| Compound | Symmetry | Functional | Volume [Å³/atom] | measured |
|---|---|---|---|---|
| trigonal Hf6CN | P-31c | DFT-r2SCAN | 17.7 | - |
| orthorhombic antimony arsenide | Pnma | r2SCAN+rVV10 | 27.3 | SbAs (R-3m): volume = 25.35 Å³/atom (diffraction) |
| orthorhombic W4Al3B4 | Immm | DFT-PBEsol | 11.3 | - |
| rhombohedral Al5CN4 | R3m | DFT-r2SCAN | 10.8 | - |
| Lu3Au3Sb4 | I-43d | r2SCAN+rVV10 | 23.1 | - |
| BiGeSe3 | R-3 | HSE06+D3 | 26.2 | - |
| B2O3NH3 | P21 | HSE06+D3 | 8.9 | - |
| cubic Pm3Pd20P6 | Fm-3m | DFT-r2SCAN | 15.9 | - |
| monoclinic Ga2Ge2O7 | C2/m | DFT-HSE06 | 11.2 | - |
| orthorhombic Cs4SCl2 | Cmmm | r2SCAN+rVV10 | 48.1 | - |
| tetragonal Zn3SiAs2Se2 | P-4m2 | DFT-r2SCAN | 22.1 | - |
| CuAl4As3TeSe | Imm2 | DFT-r2SCAN | 23.5 | - |
| cubic ThScRu4 | F-43m | DFT-r2SCAN | 17.5 | - |
| rhombohedral RbTi2V3O12 | R-3c | r2SCAN+U | 15.3 | - |
| In2Si3TeO12 | P2 | DFT-HSE06 | 10.1 | - |
| Al6TeO12 | P-1 | DFT-HSE06 | 9.8 | - |
| triclinic Mg2Zn5Al2O14H14Br4Cl2F4 | P1 | r2SCAN+rVV10 | 12.3 | - |
| ScTiTaMoC4 | P-6m2 | DFT-r2SCAN | 10.9 | - |
| orthorhombic AgCdGaTeSe2 | C222_1 | DFT-r2SCAN | 28.0 | - |
| tetragonal CaHfNi2BiSb | P-4m2 | DFT-r2SCAN | 20.5 | - |
| orthorhombic YWB4 | Pbam | r2SCAN+rVV10 | 10.6 | - |
| Cu2MnSnO4 | P2/m | r2SCAN+U | 13.0 | - |
| orthorhombic GdBiFe2O6 | Pmn2_1 | DFT-r2SCAN | 11.7 | - |
| Be5SiAs2Se4 | P-4m2 | r2SCAN+rVV10 | 17.7 | - |
| SrCaMgAl3Si3P | Pm | DFT-r2SCAN | 22.1 | - |
| AsTe2 | P21/c | r2SCAN+D4 | 31.7 | - |
| orthorhombic CsIn2SbAs | Pnma | r2SCAN+rVV10 | 31.9 | - |
| orthorhombic ScCoAlSi | Cmc2_1 | DFT-r2SCAN | 14.6 | - |
| orthorhombic YCo2B2 | Fddd | DFT-r2SCAN | 11.9 | YCo2B2 (I4/mmm): volume = 11.84 Å³/atom (diffraction) |